First-principles data

ordered Hg0.8Zn0.2Se0.2Te0.8(11-20) slab (R3m, #160), 4.5 Å film / GGA-PBEsol / calculated bandgap energy 1.39 eV
SnC (Fm-3m) / LDA / calculated bandgap energy 0.00 eV
lithium titanium oxide (Li2TiO3) (Immm, #71), (0 1 0) surface plane, 3.9 Å film / GGA-PBEsol / calculated bandgap energy 3.37 eV
Si2GeO6 (C2, #5) / r2SCAN+D3(BJ) / calculated bandgap energy 5.29 eV
intermetallic YHg(1 1 0) slab (Pm-3m, #221), 15.6 Å film / GGA-PBEsol / calculated bandgap energy 0.00 eV
β-H2CdO2, isolated sheet, 3 layers / r2SCAN+D3(BJ) / calculated bandgap energy 2.46 eV; vs measured: H2CdO2 (P-3m1): band gap 4.45 eV (nanostructure, 40 nm, optical absorption)
sodium copper selenide (NaCuSe) (P4/nmm, #129) / PBE+D4 / calculated bandgap energy 0.00 eV
ordered InSe0.5S0.5 (P3m1, #156), isolated sheet, 2 layers / PBE+D3(BJ) / calculated bandgap energy 1.22 eV
intermetallic Mn3Sn(0001) slab (P63/mmc, #194), 4.2 Å film / GGA-PBE / calculated bandgap energy 0.00 eV
ordered W0.5Mo0.5Se2 (C2/m, #12), isolated sheet, 2 layers / LDA / calculated bandgap energy 1.16 eV; vs measured: W0.5Mo0.5Se2 (monolayer, P63/mmc): optical gap 1.57 eV (monolayer, 300 K, photoluminescence)
GdY5 (Amm2), (010) surface, 3.6 Å film / GGA-PBEsol / calculated bandgap energy 0.00 eV
ordered Mg0.25Zn0.75S0.75Se0.25(11-20) slab (R3m, #160), 7.9 Å film / GGA-PBE / calculated bandgap energy 2.46 eV